BaSr<sub>2</sub>Ti<sub>3</sub>O<sub>9</sub> [P-3m1] / DFT (PBEsol) (remark: doubtful: it includes the strain energy of another functional's geometry) / excess enthalpy over a mechanical mixture of Pm-3m BaTiO<sub>3</sub> and Pm-3m SrTiO<sub>3</sub> 3.273 meV per atom
PdSe2 [Pa-3], (100) surface, 6.2 Å film / DFT-LDA / D(E) averaged from about 0.2 eV below to about 0.2 eV above E<sub>F</sub> 0.246 states/eV per atom
orthorhombic NiGe, (001) surface, t<sub>film</sub> = 5.8 Å / DFT (PBE) / specific surface energy 1.29 J m-2
WGeSi [Cmmm], (100) surface, t<sub>film</sub> = 9.3 Å / MACE-MPA-0 (machine-learned potential) / specific surface energy 1.47 J m-2
RuAl [R-3m] / DFT (PBEsol) / atomic volume 13.2 Å³/atom; vs experiment: RuAl (Pm-3m): volume 13.39 Å³/atom (diffraction)
NbWS<sub>2</sub>Se<sub>2</sub> [P3m1], neutral S-on-Se antisite defect (S<sub>Se</sub>) (next to 3 W), periodic cell with 24 atoms / PBE+D3(BJ) / average outward displacement of the defect's nearest neighbors -0.025 angstrom / largest displacement magnitude among host-lattice atoms 0.025 angstrom
CuInSe<sub>2</sub> [P-4m2] / r2SCAN meta-GGA / lattice parameter a 4.125 angstrom / lattice parameter c 5.780 angstrom
Pd<sub>4</sub>Co<sub>2</sub>Si<sub>3</sub> [Amm2], (010) surface, t<sub>film</sub> = 15.5 Å / DFT (PBEsol) / magnetic moment per atom 0.12 μB/atom
ordered CdS<sub>0.5</sub>Se<sub>0.5</sub> [P3m1], (11-20) surface, t<sub>film</sub> = 4.2 Å / DFT (PBEsol) / theoretical band gap 2.25 eV
PbBr<sub>2</sub> [Pnma], freestanding sheet, 2 layers thick / HSE06@PBE / conduction band minimum below the vacuum level 4.01 eV
TiSi, film with its surfaces parallel to the (010) planes, ca. 8 Å thick / DFT (PBE) / work function Φ 3.58 eV
ordered GaTe<sub>0.5</sub>Se<sub>0.5</sub> [R3m], freestanding sheet, 3 layers thick / HSE06@PBE (remark: doubtful) / conduction band minimum below the vacuum level 3.56 eV
HfTaNbC3 [I4mm], (110) surface, 9.0 Å film / r²SCAN+D3(BJ)-ATM (remark: doubtful) / work function Φ 3.35 eV
GaAl3N4 [Pmc21], Sc substituting for Al (site 1 of 3), 1 in 12 / PBEsol0 / theoretical maximum gap around the Fermi energy 5.374 eV / theoretical electronic gap between occupied and empty levels 5.374 eV; vs experiment: GaAl3N4 (alloy, P63mc): band gap 5.2 eV (film, doped, 295 K, photoluminescence)
TiTa<sub>3</sub>C<sub>3</sub> [R3m], (11-20) surface, t<sub>film</sub> = 7.7 Å / DFT (PBE) / work function Φ 3.45 eV
rhombohedral alite (Ca<sub>3</sub>SiO<sub>5</sub>), neutral vacancy on the O sublattice (V<sub>O</sub>) (site 2 of 9), 27-site supercell, all Δμ = 0 relative to the elemental phases / r2SCAN meta-GGA / E<sub>f</sub> 6.18 eV